Simulation summary

When Rh cluster with 6 atoms on Cu(111) (minimum-energy configuration found, non-reacted with the surface) is calculated with RPBE (remark: the same calculation in r2SCAN+rVV10 missed its lab check; the program warned about an electronic state), the energy to remove one atom from the cluster as an isolated adatom is 1.58 eV.
We ran r²SCAN+rVV10 on a substrate-free Hf₀.₅Zr₀.₅O₂ film with a thickness of 6 cation layers, cut parallel to the (001) plane of the polar Pca21 crystal (polar axis c, Hf and Zr in alternate planes, with 1 × (3 O replaced by 2 N) on each face per 26 Å² cell, faces named by its polarization as cut) (remark: not checked against measurements; the film left that phase as it relaxed, and what it became depends on the search) and found that its half the slab's total excess 2D stress along the 5.04 Å lattice vector (tensile positive) is -6.59 N/m, its half the slab's total excess 2D stress perpendicular to the 5.04 Å lattice vector (tensile positive) is -2.66 N/m and its magnitude of the excess shear stress per face along the 5.04 Å cell edge is 4.40 N/m.
We ran B2GP-PLYP-D3(BJ)//ωB97X-D3(BJ) on the gas-phase dissociative ionization e⁻ + ZnEt(NH2) → Zn(NH2) + C2H5⁺ + 2 e⁻ (remark: not checked against measurements) and found that its thermodynamic threshold energy at 0 K is 11.01 eV.
We ran PBEsol ΔSCF on r²SCAN+rVV10 geometries on an O atom (bonded to C and Hf, and to 2 Mo of the surface) of intact adsorbed Hf(OMe)4 on Mo(110)-(2×1)-O (θ = 1/2, 3-fold hollow sites) (adsorbed at a surface density of 0.89 × 10¹⁴ per cm²) (remark: its lab check passed, but had no case like this) and found that its BE(O 1s) relative to the Fermi edge with single-line experimental calibration is 531.60 eV.
We ran HSE06 on r²SCAN+rVV10 geometries on ZnO (wurtzite), Na content 16.7% and Al content 16.7% of cation sites (stress-free, Zn₃₂Na₈Al₈O₄₈ SQS supercell, one configuration) (remark: this method missed its lab check) and found that its theoretical band gap E_g (counting any defect levels) is 2.25 eV.
When the gas-phase dissociative ionization e⁻ + NiCp(allyl) → NiCp⁺ + allyl + 2 e⁻ is calculated with PBE0-D3(BJ)//ωB97X-D3(BJ) (remark: not checked against measurements; the double hybrid and the other functionals disagree), the thermodynamic threshold energy at 0 K is 9.65 eV.
We ran rev-vdW-DF2 on pseudomorphic Ru/V(100) (remark: the same calculation in r2SCAN+rVV10 missed its lab check on wetting) and found that its film growth energy per atom for ML 1 with unstrained bulk metal as the reference (negative sign = wetting) is -0.71 eV, its formation energy per atom of monolayer 2 relative to the unstrained bulk metal is 1.05 eV, its formation energy per atom of monolayer 3 relative to the unstrained bulk metal is 0.20 eV, its Δγ for the first monolayer, bulk-metal reference is -1.28 J/m², its energy released per atom on forming the first monolayer from free gas-phase atoms (positive if exothermic) is 7.87 eV and its ΔE_bury per atom (first ML beneath one substrate layer) is 0.09 eV.
We ran optB88-vdW//r²SCAN+rVV10 on the reaction O-H* + HfCl4 → O-HfCl3* + HCl on wurtzite CoO(0001) with 5.7 bridging OH per nm² (a model of native cobalt oxide) (simulation cell cross-section 1.40 nm²) (remark: r2SCAN+rVV10 missed its lab check on barriers; other bonds change too; the products lie above the transition state; the saddle covers only an earlier part of the step; the saddle covers only part of the step; this method nearly closes the oxide's gap) and found that its transition-state energy referenced to the reactants at infinite separation is -2.27 eV.
We ran DFT-r2SCAN on Pt₅GaP (No. 123) (remark: the lattice has imaginary phonons at 295 K in one or more functionals) and found that its lattice parameter a is 3.913 Å and its c lattice constant is 6.889 Å. As measured, it has a = 3.9, c = 6.856 Å (tetragonal 1-5-1 layered structure, 300 K, synchrotron powder XRD).
When monoclinic P21/c Hf₀.₅Zr₀.₅O₂ with 12.5% cation-site Bi doping and 3.12% of O sites vacant for charge compensation (stress-free, Hf₁₄Zr₁₄Bi₄O₆₂ SQS supercell, one configuration) is calculated with DFT-HSE06, the ε_r^S (static, mean) is 20.7, the lowest eigenvalue of the clamped static dielectric tensor is 17.4, the intermediate principal static κ at fixed strain is 20.9 and the greatest principal value of the static relative permittivity tensor at zero strain change is 23.9.
When rutile TiO2 with 1 Sc for Ti and 1 Cl for O in 8 formula units (lowest arrangement found, stress-free, space group Cm, the ideal rutile cell's axes a ≤ b) is calculated with PBEsol on r²SCAN+rVV10 geometries (remark: this method missed its lab check), the clamped-ion permittivity ε_∞,a is 6.41, the relative permittivity at optical frequencies for E ∥ b is 6.35 and the ε^∞_cc is 7.26.
We ran harmonic transition-state theory on RPBE//rev-vdW-DF2 on SiBrI₂(a) → SiBrI(a) + I(a) on the Si-terminated (101̄2) face of NbSi₂ and found that its log10(k_1/s⁻¹), forward step, T = 200 °C is 11.5, its log10(k_1/s⁻¹), forward step, T = 300 °C is 11.7, its log10(k_1/s⁻¹), forward step, T = 400 °C is 11.8 and its log10 of the backward rate constant in site⁻¹ s⁻¹ at 300 °C and unit coverages is 7.5.
When the gas-phase dissociation ZnMe(O2CH)⁺ → Zn(O2CH)⁺ + CH3 is calculated with ωB97M-V//ωB97X-D3(BJ) (remark: not checked against measurements), the dissociation energy at 0 K is 1.57 eV.
When gaseous AsCl2(SH) (name: dichloro(sulfanyl)arsine) is calculated with binary-encounter-Bethe (BEB) theory on Hartree-Fock orbitals with an ωB97M-V threshold (remark: not checked against measurements), the total electron impact ionisation cross-section at 12 eV is 0.462 Å², the total electron impact ionisation cross-section at 15 eV is 2.02 Å², the total electron impact ionisation cross-section at 20 eV is 5.41 Å², the total electron impact ionisation cross-section at 30 eV is 9.71 Å², the total electron impact ionisation cross-section at 50 eV is 12.9 Å² and the total electron impact ionisation cross-section at 70 eV is 13.3 Å².
We ran HSE06 (partly with r²SCAN force constants) + T-matrix and Boltzmann transport on As substituting for O in wurtzite BeO (charge state -1, free-carrier scattering neglected, directionally averaged) (remark: the same calculation in r2SCAN missed its lab check on dopants that give free carriers; the defect's scattering is probably a little low; the change in the bonds probably reaches beyond the atoms calculated) and found that its defect density threshold for 10% suppression of κ_ph at T = 300 K is 4.4e+18 per cm³ and its defect density threshold for 50% suppression of κ_ph at T = 300 K is 5.2e+19 per cm³.
When GaN (wurtzite), Mg content 8.33% and Zr content 8.33% of cation sites (stress-free, Ga₄₀Mg₄Zr₄N₄₈ SQS supercell, one configuration) is calculated with HSE06 on r²SCAN+rVV10 geometries (remark: this method missed its lab check), the theoretical band gap E_g (counting any defect levels) is 3.13 eV.
We ran r²SCAN (VASP) on Zn substituting for In at an intrinsic stacking fault (ISF) on (111) in InSb (No. 216) (charge state -1) (remark: not checked against measurements; uncertain by about 0.005 eV from the potential step across the fault) and found that its dopant segregation energy at the site closest to the fault plane, taken from the side of the polar fault with the lower dopant energy, negative values meaning segregation is favored is 0.040 eV and its minimum segregation energy over sites near the planar fault, for the side of the polar fault on which the defect has the lower energy, negative if bound to the fault is 0.017 eV.
When the tetragonal P42/nmc phase of Hf₀.₅Zr₀.₅O₂ with Sn on 6.25% of the cation sublattice and charge-uncompensated vacancies on 1.56% of the O sublattice (stress-free, Hf₁₅Zr₁₅Sn₂O₆₃ SQS supercell, one configuration) is calculated with r²SCAN+rVV10, the mean BEC of Sn is 3.80 e, the mean BEC of Hf is 5.30 e, the mean BEC of Zr is 5.39 e and the mean BEC of O is -2.67 e.
We ran r²SCAN ΔSCF on HSE06 geometries on an O atom (bonded to 3 Zr at 2.04 to 2.10 Å; 6.1 Å into the amorphous ZrO2 from the interface) in a stack of all-amorphous ZrO₂-on-SiO₂ stack (remark: atoms' shifts narrowly missed their lab check; one small model of the interface) and found that its O 1s core-electron binding energy shift (ΔCEBE), with the a-ZrO₂ interior average set to zero is -0.05 eV.
When the reaction Mg* + WF6(g) → [1 W in Mg's place, with 4 F adsorbed]* + MgF2(g) at a top Mg atom (originally bonded to 5 O) on bare MgO(100) (1.41 nm² cell) is calculated with rev-vdW-DF2//r²SCAN+rVV10 (remark: not checked against measurements; the new atom lies far from the old one's site), the reaction energy for the conversion step is -0.89 eV.
When (001)-oriented polar orthorhombic Hf₀.₅Zr₀.₅O₂ (space group Pca2_1) between short-circuited (110)-oriented molybdenum electrodes (thickness 8 cation planes, chemically ordered alloy, bcc-Mo strained in plane to the ferroelectric, atomically sharp interfaces, monodomain, polarization with respect to the cubic fluorite phase) is calculated with r²SCAN+rVV10 (remark: not checked against measurements), the ratio of the out-of-plane polarization in the middle of the film to that of the bulk is 98 %.
When the combined attack of HF and H₃O⁺ in water that cleaves the Hf–N bond of the oxidized hafnium nitride surface model Hf(OH)₃-NH₂ (1 M pre-complexed etchant, +3 explicit H2O, new metal-ligand bond forms first) is calculated with ωB97M-V/C-PCM//B3LYP-D4 (remark: this method missed its lab check; includes the metal's uptake of water; the metal may hold too few waters), the relative Gibbs energy of the pre-reactive complex (25 °C, separated reactants as zero) is -220.6 kJ/mol, the Gibbs energy of activation Δ‡G for TS1 measured from the isolated reactants (formation of the Hf-F bond, 25 °C) is -178.7 kJ/mol, the Gibbs free energy of the intermediate (bond intact, new non-water ligand on the metal) relative to the separated reactants at 25 °C is -257.7 kJ/mol, the ΔG_TS2 relative to the free reactants (Hf-N breaking, T = 25 °C) is -180.4 kJ/mol and the Gibbs free energy of the product complex relative to the separated reactants at 25 °C is -269.7 kJ/mol.
We ran ωB97M-V//ωB97X-D3(BJ) on gaseous CuCl(py) (name: chloro(pyridine)copper) (remark: not checked against measurements; the double hybrid and the other functionals disagree) and found that its ionisation energy (vertical) is 8.54 eV and its IE_ad is 8.46 eV.
We ran CCSD(T)//ωB97X-D3(BJ) on the gas-phase DEA channel Mg(SiH₃)Cl + e⁻ → MgCl + SiH₃⁻ (remark: not checked against measurements) and found that its thermodynamic threshold energy at 0 K is 1.18 eV.